| formula | space group | system | functional | remark | result | lab value |
|---|---|---|---|---|---|---|
| CrCdSTe | No. 156 | (112̄0)-oriented surface, 3.8 Å film | DFT (PBEsol) | - | net magnetization 1.0 μB/atom | - |
| Ag₂PbSnSe₄ | No. 82 | bismuth at the tin position, 1 in 4 | DFT (PBE) | doubtful: it includes the strain energy of another functional's geometry | substitution energy 0.8 eV | - |
| Mg₂HgS₂Se | No. 156 | bismuth at the selenium position, 1 in 4 | DFT (PBEsol) | - | cell parameter a 4.103 angstrom; unit-cell parameter c 10.27 angstrom; average distance from the dopant site to its 4 nearest neighbors 2.784 angstrom; ΔV_atom/V_atom 1.354 % | - |
| YSc₃Al₂N₆ | No. 5 | - | DFT (PBE) | - | conduction-band effective mass 0.32 mₑ | - |
| Rb₆PAs | No. 187 | (112̄0)-oriented surface, 15.3 Å film | DFT (PBE) | doubtful | work function φ 2.3 eV | - |
| KNaGa2Te4 | I422 | - | DFT (PBEsol) | - | mean atomic volume 29 A^3/atom | - |
| Co₂PtAl | No. 47 | (110)-oriented surface, 8.5 Å film | DFT (PBE) | - | work function φ 4.7 eV | - |
| PtSn4 | Ccce | (001) surface, 9.8 Å film | DFT (PBE) | - | work function φ 4.3 eV | PtSn4 (orthorhombic PtSn4, Ccce): work function = 4.7 eV (film, (010) face, photoemission secondary electron cut-off) |
| InGaAlSb3 | Imm2 | (100) surface, 4.4 Å film | DFT (PBE) | - | E_vac − E_VBM 4.9 eV | - |
| Ta₆CN₂ | No. 149 | neutral nitrogen vacancy defect (site 1 of 2), 27-atom cell, from the pure elements | r2SCAN meta-GGA | - | energy of formation 4.0 eV | - |
| InAlS₃ | No. 8 | free-standing 2D crystal, 2 layers | PBE+D3(BJ) | doubtful | EA 5.3 eV | - |
| InAlN2 | I-42d | Pb substituting for In, under +1.2% of biaxial strain in the (001) plane (on the ordered crystal's own axes), 1 in 8 | HSE06 hybrid DFT | doubtful | net μ_spin per cell 0.500 μ_B; maximum local spin moment 0.080 μ_B | - |